When Cs<sub>2</sub>ZrAsF<sub>3</sub> [P3m1] is calculated with r2SCAN meta-GGA, the high-frequency dielectric constant ε<sub>∞</sub> is 4.39, the lowest optical phonon frequency is -59 cm^-1, the highest phonon frequency at Γ with the non-analytical term correction is 533 cm^-1, the greatest of the three principal refractive indices is 2.54 and the maximum principal-axis Born charge Z* for Zr is 9.51 e.
We ran DFT (PBE) on SnB2O3F2 [P31m] and found that its high-frequency dielectric constant ε<sub>∞</sub> is 3.30, its lowest optical phonon frequency at Γ is 113 cm^-1, its highest phonon frequency at Γ with the non-analytical term correction is 1172 cm^-1 and its total hyperbolic bandwidth is 403 cm^-1.
When selenium dioxide (SeO<sub>2</sub>) [Ama2] is calculated with r2SCAN meta-GGA, the high-frequency dielectric constant ε<sub>∞</sub> is 3.78, the lowest optical phonon frequency at Γ is 118 cm^-1, the highest phonon frequency at Γ with the non-analytical term correction is 967 cm^-1 and the mean infrared-active phonon frequency is 236 cm^-1.
When Zr<sub>2</sub>Te<sub>4</sub>O<sub>11</sub>Br<sub>2</sub> [P-1] is calculated with r2SCAN meta-GGA, the high-frequency dielectric constant ε<sub>∞</sub> is 4.64.
We ran r2SCAN meta-GGA on Nd<sub>2</sub>W<sub>2</sub>O<sub>7</sub>(TeO<sub>3</sub>)<sub>2</sub> [P-1] and found that its high-frequency dielectric constant ε<sub>∞</sub> is 4.31, its lowest optical phonon frequency is 56 cm^-1, its highest phonon frequency at Γ with the non-analytical term correction is 961 cm^-1, its greatest of the three principal refractive indices is 2.13 and its maximum principal-axis Born charge Z* for W is 6.97 e.
We ran r2SCAN meta-GGA on weberite-type La<sub>3</sub>TaO<sub>7</sub> and found that its high-frequency dielectric constant ε<sub>∞</sub> is 4.48, its lowest optical phonon frequency at Γ is -32 cm^-1 and its highest phonon frequency at Γ with the non-analytical term correction is 844 cm^-1.
We ran r2SCAN meta-GGA on RbBe<sub>2</sub>F<sub>5</sub> [P31m] and found that its high-frequency dielectric constant ε<sub>∞</sub> is 1.88, its lowest optical phonon frequency at Γ is 79 cm^-1, its highest phonon frequency at Γ with the non-analytical term correction is 1109 cm^-1 and its mean infrared-active phonon frequency is 101 cm^-1.
We ran r2SCAN meta-GGA on baddeleyite-type lutetium oxyfluoride and found that its high-frequency dielectric constant ε<sub>∞</sub> is 3.14, its lowest optical phonon frequency at Γ is 72 cm^-1 and its highest phonon frequency at Γ with the non-analytical term correction is 651 cm^-1.
When CsNaHfF6 [F-43m] is calculated with r2SCAN meta-GGA, the high-frequency dielectric constant ε<sub>∞</sub> is 2.02.
We ran r2SCAN meta-GGA on La2BiO4Br [P4mm] and found that its high-frequency dielectric constant ε<sub>∞</sub> is 4.70, its lowest optical phonon frequency at Γ is 53 cm^-1, its highest phonon frequency at Γ with the non-analytical term correction is 545 cm^-1 and its mean infrared-active phonon frequency is 92 cm^-1.
We ran r2SCAN meta-GGA on TiSn<sub>6</sub>F<sub>16</sub> [C2/c] and found that its high-frequency dielectric constant ε<sub>∞</sub> is 3.28.
We ran r2SCAN meta-GGA on KNbO3 [Amm2] and found that its high-frequency dielectric constant ε<sub>∞</sub> is 4.89, its lowest optical phonon frequency is -37 cm^-1, its highest phonon frequency at Γ with the non-analytical term correction is 826 cm^-1, its greatest of the three principal refractive indices is 2.30 and its maximum principal-axis Born charge Z* for Nb is 8.68 e. As measured, KNbO3 (Amm2) has an electronic permittivity of 4.5 (single crystal, at 1060 nm, square of refractive index at 1.06 um).
When BaGeF6 [R-3m] is calculated with r2SCAN meta-GGA, the high-frequency dielectric constant ε<sub>∞</sub> is 2.27.
When KNb(BO<sub>3</sub>)<sub>2</sub> [R-3c] is calculated with r2SCAN meta-GGA, the high-frequency dielectric constant ε<sub>∞</sub> is 3.46.
We ran r2SCAN meta-GGA on Li<sub>2</sub>SbO(BO<sub>3</sub>) [Cc] and found that its high-frequency dielectric constant ε<sub>∞</sub> is 2.76, its lowest optical phonon frequency at Γ is 62 cm^-1 and its highest phonon frequency at Γ with the non-analytical term correction is 1462 cm^-1.
When CuGaCl<sub>4</sub> [P-42c] is calculated with r2SCAN meta-GGA, the high-frequency dielectric constant ε<sub>∞</sub> is 3.31.
When Na<sub>3</sub>Mg(CO<sub>3</sub>)<sub>2</sub>Cl [Fd-3] is calculated with r2SCAN meta-GGA, the high-frequency dielectric constant ε<sub>∞</sub> is 2.29, the lowest optical phonon frequency is 61 cm^-1, the highest phonon frequency at Γ with the non-analytical term correction is 1565 cm^-1 and the dielectric factor 1/ε∞ − 1/ε0 in the Fröhlich coupling is 0.259.
We ran r2SCAN meta-GGA on K<sub>2</sub>Be<sub>2</sub>TeS<sub>4</sub> [C2/m] and found that its high-frequency dielectric constant ε<sub>∞</sub> is 5.17, its lowest optical phonon frequency at Γ is 82 cm^-1 and its highest phonon frequency at Γ with the non-analytical term correction is 601 cm^-1.
We ran r2SCAN meta-GGA on Hg2Sb3I [C2/c] and found that its high-frequency dielectric constant ε<sub>∞</sub> is 14.25.
When RbLaO<sub>2</sub> [R-3m] is calculated with r2SCAN meta-GGA, the high-frequency dielectric constant ε<sub>∞</sub> is 3.53, the lowest optical phonon frequency at Γ is 62 cm^-1 and the highest phonon frequency at Γ with the non-analytical term correction is 470 cm^-1.
When M′-neodymium tantalate is calculated with r2SCAN meta-GGA, the high-frequency dielectric constant ε<sub>∞</sub> is 4.32, the lowest optical phonon frequency at Γ is 107 cm^-1, the highest phonon frequency at Γ with the non-analytical term correction is 827 cm^-1 and the mean infrared-active phonon frequency is 232 cm^-1. In experiments on NdTaO4 (M-type fergusonite, I2/a, C2/c), the electronic permittivity is 4.57 (ceramic, 300 K, infrared reflectivity fit).
We ran HSE06 hybrid DFT on AuSiP [P6<sub>3</sub>mc] and found that its high-frequency dielectric constant ε<sub>∞</sub> is 11.10, its lowest optical phonon frequency at Γ is 54 cm^-1 and its highest phonon frequency at Γ with the non-analytical term correction is 567 cm^-1.
We ran r2SCAN meta-GGA on LiAuO2H2 [Pccm] and found that its high-frequency dielectric constant ε<sub>∞</sub> is 4.12.
We ran r2SCAN meta-GGA on IrSbAs [P21/c] and found that its high-frequency dielectric constant ε<sub>∞</sub> is 18.97, its lowest optical phonon frequency at Γ is 91 cm^-1 and its highest phonon frequency at Γ with the non-analytical term correction is 291 cm^-1.
When Cu<sub>4</sub>SiS<sub>4</sub> [Pa-3] is calculated with r2SCAN meta-GGA, the high-frequency dielectric constant ε<sub>∞</sub> is 7.35, the lowest optical phonon frequency at Γ is 39 cm^-1, the highest phonon frequency at Γ with the non-analytical term correction is 512 cm^-1 and the dielectric factor 1/ε∞ − 1/ε0 in the Fröhlich coupling is 0.0322.
We ran r2SCAN meta-GGA on barium hafnium sulfide (BaHfS<sub>3</sub>) [I4/mcm] and found that its high-frequency dielectric constant ε<sub>∞</sub> is 7.77.
When NbO2Cl [Pnma] is calculated with r2SCAN meta-GGA, the high-frequency dielectric constant ε<sub>∞</sub> is 4.96.
When KTlTe<sub>2</sub> [P-6m2] is calculated with r2SCAN meta-GGA, the high-frequency dielectric constant ε<sub>∞</sub> is 6.30.
When Cs<sub>2</sub>AlH<sub>5</sub> [P4/mmm] is calculated with r2SCAN meta-GGA, the high-frequency dielectric constant ε<sub>∞</sub> is 3.02, the lowest optical phonon frequency at Γ is 54 cm^-1 and the highest phonon frequency at Γ with the non-analytical term correction is 1510 cm^-1.
We ran r2SCAN meta-GGA on NaBeBO<sub>3</sub> [P6<sub>3</sub>/m] and found that its high-frequency dielectric constant ε<sub>∞</sub> is 2.49, its lowest optical phonon frequency is 106 cm^-1, its highest phonon frequency at Γ with the non-analytical term correction is 1446 cm^-1 and its dielectric factor 1/ε∞ − 1/ε0 in the Fröhlich coupling is 0.202.
We ran r2SCAN meta-GGA on Y2O2(CN2) [P-3m1] and found that its high-frequency dielectric constant ε<sub>∞</sub> is 3.81.
We ran r2SCAN meta-GGA on K<sub>4</sub>HgAs<sub>2</sub> [R-3m] and found that its high-frequency dielectric constant ε<sub>∞</sub> is 4.73.